First-principles data

crystal, symmetry, case, measured, functional, remark, result
Mg-Sn compound Mg5Sn2, "C2/c, no. 15", -, -, r2SCAN+SOC, -, N(E) within ~0.4 eV of EF 0.354 states/eV per atom
Ge5S2SeTe2(010) surface, "Cm, no. 8", 5.9 Å thin film, -, HISS, -, computed min. direct gap 0.937 eV
SrMg9Y2, C2/m, -, -, DFT-PBEsol, -, N(E) within ~0.4 eV of EF 0.840 states/eV per atom
Zr2Si (zirconium silicide), "I4/mcm, no. 140", "Re-for-Si substitution, x_Re = 12.5%", -, r2SCAN+SOC, -, N(E) within ~0.4 eV of EF 0.714 states/eV per atom
Hf2Zr2S5Te3, Pm, "sheet, 1 layer", -, rVV10, -, N(E) within ~0.2 eV of EF 0.107 states/eV per atom
Ni-Cu-Al compound Ni2Cu5Al, "Pbam, no. 55", -, -, DFT-HSE06, -, N(E) within ~0.4 eV of EF 0.240 states/eV per atom
Ag2AuVS4 (silver gold vanadium sulfide), "I-42m, no. 121", "(100) slab, 5.5 Å thin film", -, DFT-PBEsol, -, computed bandgap 0.83 eV
BaPd2Al5, Immm, "(010) surface, 11.0 Å film", -, HSEsol, -, work function φ 3.45 eV
scheelite-type CaMoO4(001) surface, "I4_1/a, no. 88", 11.3 Å thin film, "bulk CaMoO4 (I41/a): band gap 3.87 eV (powder, optical band gap)", DFT-r2SCAN, -, computed bandgap 3.71 eV
Mn-Pt-Al compound MnPt2Al, "P4/mmm, no. 123", -, -, PET-OMat-S (machine-learned potential), not the ground state, Hill-averaged shear modulus GH 68.22 GPa; Young's modulus (Voigt–Reuss–Hill average) 180.7 GPa; elastic stiffness c11 266.7 GPa; elastic stiffness c12 100.6 GPa; elastic stiffness c13 142.1 GPa; elastic stiffness c33 236.8 GPa
Pd-Au-Sn compound Pd2Au3Sn2, "C2/m, no. 12", "(100) slab, 13.8 Å thin film", -, DFT-PBEsol, -, work function φ 4.69 eV
La2Pd4P3 (lanthanum palladium phosphide), "I-4m2, no. 119", -, -, DFT-r2SCAN, -, N(E) within ~0.2 eV of EF 0.223 states/eV per atom
NbS2H, "R3m, no. 160", "2D sheet, N = 3 layers", -, DFT-r2SCAN, doubtful, valence band maximum below the vacuum level 6.42 eV
TaMoSi (tantalum molybdenum silicide), "P-62m, no. 189", "(10-10) slab, 11.9 Å thin film", -, rev-vdW-DF2, -, computed bandgap 0.00 eV
Mn2Fe4PdPtCo4, C2/m, -, -, MACE-MPA-0 (machine-learned potential), -, average volume per atom 12.7 Å³ per atom
Ti2MnFe, Fm-3m, "neutral Ti vacancy, 32-atom cell, from the pure elements", -, MACE-MPA-0 (machine-learned potential), -, formation enthalpy 3.98 eV
Ti-Cu-Ga compound Ti2Cu3Ga, "P2/m, no. 10", -, -, v2-sregTM, -, magnetization M 0.34 Bohr magnetons per atom
ordered Rb0.8K0.2F, "I4/mmm, no. 139", -, -, r2SCAN+SOC, -, computed min. direct gap 6.439 eV
YRh2B2C, "Fmmm, no. 69", -, -, DFT-PBEsol, -, average volume per atom 12.0 Å³ per atom
Zr-Ru-Ga compound Zr4Ru5Ga, "P4/mmm, no. 123", -, -, r2SCAN+SOC, -, N(E) within ~0.4 eV of EF 0.271 states/eV per atom
Zr-Al compound Zr3Al2, "P4_2/mnm, no. 136", "(100) slab, 3.8 Å thin film", "bulk Zr3Al2 (P42/mnm): band gap 0 eV (metallic, no gap)", DFT-HSE06, -, computed bandgap 0.00 eV
K2SrThSe4, P2/m, "Ce substituting for Th, 1 in 4", -, r2SCAN+SOC, doubtful: it includes the strain energy of another functional's geometry, ΔE_sub 0.64 eV
Cd2Zn3Te5, Cm, "neutral H interstitial, 30-atom cell", "Cd0.4Zn0.6Te (alloy, zinc blende, F-43m): optical gap 1.7 eV (film, direct; thermally evaporated, annealed at 400 C in Ar, UV-VIS-NIR spectroscopy)", PBEsol+D3(BJ), -, computed largest eigenvalue gap in the neighborhood of the Fermi level 0.211 eV; computed energy gap between occupied and unoccupied states 0.211 eV
SnGe6Se3Te4, "Cm, no. 8", "Al-for-Sn substitution, 1 of 4 replaced", -, DFT-HSE06, doubtful: it includes the strain energy of another functional's geometry, ΔE_sub 0.21 eV
Mg-Rh-Al compound MgRh4Al3, "P4/mmm, no. 123", "neutral Mg vacancy, pure-element reservoirs, 32-atom supercell", -, r2SCAN+SOC, -, formation enthalpy 2.70 eV
Sc4TaP5 (scandium tantalum phosphide), "Immm, no. 71", -, -, MACE-MPA-0 (machine-learned potential), -, formation energy -1.34 eV/atom
ordered In0.625Ga0.375P, "Cm, no. 8", "neutral O at an interstitial site, pure-element reservoirs, 32-atom supercell", -, DFT (LDA), doubtful: it includes the strain energy of another functional's geometry, formation enthalpy -2.09 eV
Sr-Rh-Ag compound Sr4RhAg2, "C2/m, no. 12", "(110) slab, 8.8 Å thin film", -, DFT-r2SCAN, -, N(E) within ~0.2 eV of EF 0.647 states/eV per atom
V2Pt3Pd, Cmmm, -, -, DFT-PBEsol, -, average volume per atom 14.1 Å³ per atom
In-Sn compound InSn5, "Cmmm, no. 65", -, -, BEEF-vdW, doubtful, N(E) within ~0.2 eV of EF 0.534 states/eV per atom
La5YC3Se3, "Cm, no. 8", -, -, DFT-r2SCAN, -, mass per unit volume 6.060 g/cm³; average distance from each atom to its closest neighbor 2.699 angstrom; lattice parameter a 6.923 angstrom; lattice constant b 12.00 angstrom; unit-cell parameter c 7.356 angstrom; lattice parameter β (conventional cell) 108.6 degrees
Na3InP2O8, C2/m, "neutral He interstitial, 42-atom cell", -, DFT-r2SCAN, -, maximum atomic displacement in the host lattice 0.118 angstrom